Calculated properties

| Formula | Symmetry | Case | Functional | Result | expt. |
|---|---|---|---|---|---|
| GaAlO<sub>3</sub> | R-3 | N<sub>O</sub> center, dopant: N, 16.7% | DFT-PBEsol | unit-cell parameter a 4.945 Å; c lattice constant 13.31 Å; average bond length at the dopant site (4 nearest neighbors) 2.004 Å; change in average atomic volume 2.299 % | - |
| InAlPAs | Pm | - | DFT-r2SCAN | unit-cell parameter a 7.085 Å; lattice parameter b 4.085 Å; c lattice constant 10.02 Å | - |
| GeIn<sub>2</sub>Te<sub>4</sub> | - | free-standing 2D crystal | DFT-r2SCAN | unit-cell parameter a 4.253 Å; vertical distance between the top and bottom atoms 10.36 Å | - |
| ZnBi | Pbca | - | DFT (LDA) | unit-cell parameter a 6.316 Å; lattice parameter b 7.834 Å; c lattice constant 8.195 Å | - |
| rutile HfO<sub>2</sub> | - | N<sub>O</sub> center, dopant: N, 6.25% | DFT-PBEsol | unit-cell parameter a 4.846 Å; c lattice constant 3.215 Å; average bond length at the dopant site (3 nearest neighbors) 2.133 Å; change in average atomic volume 0.815 % | - |
| Nb2AsP | Imm2 | Si substituting for P, 20% Si | DFT-PBEsol | unit-cell parameter a 3.378 Å; lattice parameter b 3.405 Å; c lattice constant 11.43 Å; average bond length at the dopant site (6 nearest neighbors) 2.580 Å; change in average atomic volume 0.642 % | - |
| CsAlMo<sub>2</sub>O<sub>8</sub> | P-3m1 | - | DFT-PBEsol | unit-cell parameter a 5.580 Å; c lattice constant 7.974 Å | a = 5.551, c = 8.037 Å (diffraction) |
| RbFe2Bi2 | I4/mmm | Sb substituting for Bi, 25% Sb | DFT-PBEsol | unit-cell parameter a 3.559 Å; c lattice constant 19.01 Å; average bond length at the dopant site (4 nearest neighbors) 2.610 Å; change in average atomic volume -1.170 % | - |
| Bi<sub>2</sub>Te<sub>3</sub> | - | free-standing 2D crystal | DFT-PBE | unit-cell parameter a 4.417 Å; lattice parameter b 7.658 Å; mean NN distance 3.116 Å; vertical distance between the top and bottom atoms 7.566 Å; average bond length from Te to its 3 closest atoms 3.145 Å | - |
| AgCu | P4/nmm | Cd<sub>Cu</sub> center, dopant: Cd, 25% | DFT-r2SCAN | unit-cell parameter a 2.845 Å; c lattice constant 7.671 Å; average bond length at the dopant site (12 nearest neighbors) 2.785 Å; change in average atomic volume 7.750 % | - |
| Cu<sub>3</sub>AsSe<sub>4</sub> | I-42m | - | DFT-PBEsol | unit-cell parameter a 5.536 Å; c lattice constant 10.99 Å | a = 5.57, c = 10.957 Å (298 K) |
| LiSc<sub>2</sub>Ga<sub>2</sub> | P4/mbm | Hf<sub>Sc</sub> center, sublattice concentration 1/12 | DFT-PBE | unit-cell parameter a 6.844 Å; c lattice constant 4.137 Å; average bond length at the dopant site (15 nearest neighbors) 3.198 Å; change in average atomic volume -0.667 % | - |
| Ga<sub>5</sub>PAs<sub>2</sub>Sb<sub>2</sub> | R3m | - | DFT-PBEsol | unit-cell parameter a 4.102 Å; c lattice constant 50.28 Å; crystallographic density D<sub>x</sub> 5.255 g/cm3; mean NN distance 2.464 Å; minimum nearest-neighbour distance 2.348 Å | - |
| Al2PSb | R3m | - | DFT-PBEsol | unit-cell parameter a 4.101 Å; c lattice constant 20.22 Å | - |
| ZnTe | Imm2 | biaxially strained by -3% in the (110) plane | DFT-PBE | unit-cell parameter a 4.239 Å; lattice parameter b 4.447 Å; c lattice constant 5.995 Å | - |
| Cu2TlTe2 | I4/mmm | - | DFT-r2SCAN | unit-cell parameter a 4.018 Å; c lattice constant 15.49 Å | c = 15.21 Å (single crystal, single-crystal X-ray diffraction) |